DFT results

Compound & Symmetry & System & Theory & Remark & Result & experimental value \\
\hline
rock-salt cesium chloride & - & at 1.5 GPa & LDA & - & average volume per atom 35.8 A^3/atom & CsCl (Fm-3m) at ambient pressure: volume 43.24 Å³/atom (diffraction) \\
α-V2O5 & Pmmn & +0.5% biaxial strain in the (100) plane & PBE & - & hole eff. mass (directional harmonic avg.) 3.490 m₀; strain energy per atom 0.200 meV/atom; mean in-plane stress σ$_{∥}$ (positive = tensile) 0.442 GPa & - \\
Pt$_{2}$Sn$_{3}$ & P6$_{3}$/mmc & - & WC & doubtful: it includes the strain energy of another functional's geometry & enthalpy of formation -0.52 eV atom⁻¹ & - \\
NiAl$_{6}$ & R$\bar{3}$m & -3.6% biaxial strain in the (0001) plane & SevenNet-l3i5 (machine-learned potential) & - & average volume per atom 14.7 A^3/atom & - \\
Mg$_{2}$CdZn$_{2}$O$_{5}$ & Imm2 & - & r2SCAN & - & computed bandgap energy 1.33 eV & - \\
smithsonite (ZnCO3) & R-3c & -2.4% uniaxial strain along [0001] & PBEsol & - & lattice parameter along the a axis 4.690 Å; unit-cell edge length c 14.52 Å; mass density 4.515 g/cc; average nearest-neighbor distance 1.454 Å; min. C–1NN distance 1.293 Å; maximum first-shell C–neighbour separation r$_{max}$ 1.293 Å & unstrained ZnCO3 (smithsonite, R-3c): a = 4.653, c = 15.026 Å, density 4.43 g/cm³ (X-ray density) \\
PtNi3Ge4 & R3 & - & PBE & doubtful: it includes the strain energy of another functional's geometry & enthalpy of formation -0.15 eV atom⁻¹ & - \\
Mo$_{3}$Ru$_{5}$ & Pmm2 & +1.5% biaxial strain in the (001) plane & PBE & - & average volume per atom 14.8 A^3/atom & - \\